DFT results

Calculations on the (101) surface of Sc4HfNi5 in P4/mmm (9.2 Å film) with r2SCAN meta-GGA yield an average distance from each atom to its closest neighbor of 2.593 Å, a film thickness measured between the outermost atomic centers of 8.198 Å and a minimum distance between any two atoms of 2.488 Å.
Calculations on Ga3NPAs in P3m1 with r2SCAN meta-GGA yield a lattice parameter a of 3.701 Å and a unit cell dimension c of 18.13 Å.
With r2SCAN meta-GGA, we obtain for Sc incorporated on the Ba sublattice in Ba2InO6Ta in Fm-3m, No. 225 (substitution level 1/8) a theoretical width of the largest electronic gap close to EF of 3.946 eV and a theoretical occupied-unoccupied gap of 0.435 eV.
Calculations on the (11-20) surface of SrPtO3 in R-3 (8.3 Å film) with HSE06 hybrid DFT yield a CBM depth below vacuum of 3.24 eV.
Calculations on MgTe2Zn in Pna21, No. 33 with HISS yield a theoretical band gap of 3.13 eV.
With vdW-DF-cx, we obtain for vanadium incorporated on the Cr sublattice (site 2 of 2) in AlCCr2 in R3m, No. 160 (substitution level 1/14) an electronic density of states near the Fermi level (within about 0.4 eV) of 0.856 states/eV per atom.
Calculations on S2Ta3 in I4/mmm, No. 139 with DFT-LDA yield a theoretical band gap of 0.00 eV.
Calculations on the (110) surface of Sc2Au3Ag in P4mm (9.9 Å film) with r2SCAN meta-GGA yield an average distance from each atom to its closest neighbor of 2.832 Å, a film thickness measured between the outermost atomic centers of 7.593 Å and a minimum distance between any two atoms of 2.793 Å.
With SG4, we obtain for the (10-11) surface of Ti in P6/mmm, No. 191 (film thickness 15.9 Å) a theoretical band gap of 0.00 eV. Experiment gives bulk Ti (hexagonal) a band gap of 0 eV (a metal, no gap).
With PET-MAD-S 1.6 (machine-learned potential), we obtain for GaZn4Zr5 in P4/mmm, No. 123 (remark: without LO-TO splitting) a maximum zone-center phonon frequency (no LO-TO splitting) of 208 cm⁻¹.
Calculations on AlC2O6Rb in R-3, No. 148 with r2SCAN meta-GGA yield a theoretical width of the largest electronic gap close to EF of 5.445 eV and a theoretical occupied-unoccupied gap of 5.445 eV.
With GGA-PBEsol, we obtain for Co2Hf3Rh in P4/mmm, No. 123 a formation enthalpy of -0.53 eV/atom.
Calculations on hexagonal CoGeMn with BEEF-vdW yield an electronic density of states near the Fermi level (within about 0.4 eV) of 0.827 states/eV per atom, a near-EF spin polarization of -20.38 % and a highest spin magnetic moment among all atomic sites of 2.982 μB. Experiment gives CoGeMn (P63/mmc) an ordered moment of 2.4 μB (hexagonal Ni2In-type, for Mn, NMR).
Calculations on a neutral vacant Zn site in HfRh2Zn in P4/mmm, No. 123 (32-atom simulation cell, with respect to the elemental phases) with r2SCAN meta-GGA yield a formation enthalpy of 2.34 eV.
With r2SCAN meta-GGA, we obtain for Ge2NbSb2Ta in P4mm, No. 99 a theoretical band gap of 0.00 eV.
Calculations on CPbY3 in Pm-3m, No. 221 with MGGAC yield an electronic density of states near the Fermi level (within about 0.4 eV) of 0.431 states/eV per atom.
Calculations on AsPd3Pt in C2/m, No. 12 with r2SCAN meta-GGA yield a ρ of 12.19 g/cm³, an average distance from each atom to its closest neighbor of 2.473 Å, a lattice parameter a of 7.984 Å, a lattice parameter b of 8.002 Å, a unit cell dimension c of 5.409 Å and a lattice angle β of the conventional cell of 111.7 degrees.
Calculations on a neutral vacant S site (site 1 of 3) in a sheet of Bi5S3SbTe6 (30-atom supercell) with DFT-LDA (remark: doubtful: the cells may differ in a second way, such as a distortion that only some of them made, so their differences needn't come from the stated change) yield a CBM depth below vacuum of 4.49 eV.
With HSE06 hybrid DFT, we obtain for Sn incorporated on the Ga sublattice in Al2Ca2Ga in C2/m, No. 12 (substitution level 1/6) an electronic density of states near the Fermi level (within about 0.4 eV) of 0.320 states/eV per atom.
Calculations on a neutral vacant S site (site 2 of 5) in Hf2S5Te3Zr2 in P1, No. 1 (24-atom supercell) with HSE06+D3(BJ) yield an electronic density of states near the Fermi level (within about 0.4 eV) of 0.275 states/eV per atom.
Calculations on Pd5SnGe in P4/mmm with r2SCAN meta-GGA yield a lattice parameter a of 4.016 Å and a unit cell dimension c of 6.990 Å.
With HSE06 hybrid DFT, we obtain for a neutral vacant Zr site in Mg2RhZr in C2/m, No. 12 (32-atom simulation cell, with respect to the elemental phases) (remark: doubtful: it includes the strain energy of another functional's geometry) a formation enthalpy of 2.27 eV.
Calculations on Sc2Zr2BiAs in I4mm with r2SCAN meta-GGA yield a lattice parameter a of 4.094 Å and a unit cell dimension c of 15.80 Å.
Calculations on the (100) surface of UCoP2 in P4/nmm (3.6 Å film) with GGA-PBEsol yield a surface energy of 1.71 J/m2.